First-principles data

Q: What does r²SCAN give for the (110) tetragonal YScN₂ surface (space group I4₁/amd, #141) (t_film = 9.9 Å)?
A: The surface energy is 2.30 J/m2.

Task: estimate the SOGGA result for the (001) triclinic NaSO₄ surface (space group P-1, #2) (t_film = 11.5 Å).
Answer: electron affinity 2.66 eV

Q: What does PBEsol+SOC give for the point defect V_Te× in monoclinic LaTeO₄F (space group C2/m, #12) (supercell of 28 atoms)?
A: The net spin moment of the cell is 1.996 μB, the largest spin moment on one atom is 0.829 μB and the largest orbital moment on one atom, in size is 0.001 μB.

Q: What does TPSS give for tetragonal Cs₂Rb₂OBr₂ (space group I4/mmm, #139) (remark: doubtful: it includes the strain energy of another functional's geometry)?
A: The energy of mixing from Rb4OBr2 and Cs4OBr2 in the I4/mmm structure is -24.87 meV/atom.

Q: What does LDA give for a (101) film of Mg2Pt4Pd2B (about 9 Å thick ({111} on the underlying cubic axes), with Cd for the outermost Mg)?
A: The calculated band gap is 0.00 eV.

Task: estimate the WC result for YTaGe (space group I4/mmm).
Answer: density of states within about 0.4 eV of the Fermi level 0.879 states/eV per atom

Task: estimate the HSE06 result for the (001) orthorhombic Hf₂NiC surface (space group Cmcm, #63) (t_film = 10.1 Å).
Answer: density of states within about 0.2 eV of the Fermi level 0.296 states/eV per atom

Task: estimate the r²SCAN result for the point defect Te_Ti in tetragonal Sn₂TiO₄ (space group P4₂/mbc, #135) (substitution level 1/4).
Answer: calculated widest gap near the Fermi level 1.540 eV and calculated gap between filled and empty levels 1.540 eV
Measurements on undoped Sn2TiO4 (P42/mbc) find a band gap of 1.5 eV (powder, surface photovoltage spectroscopy).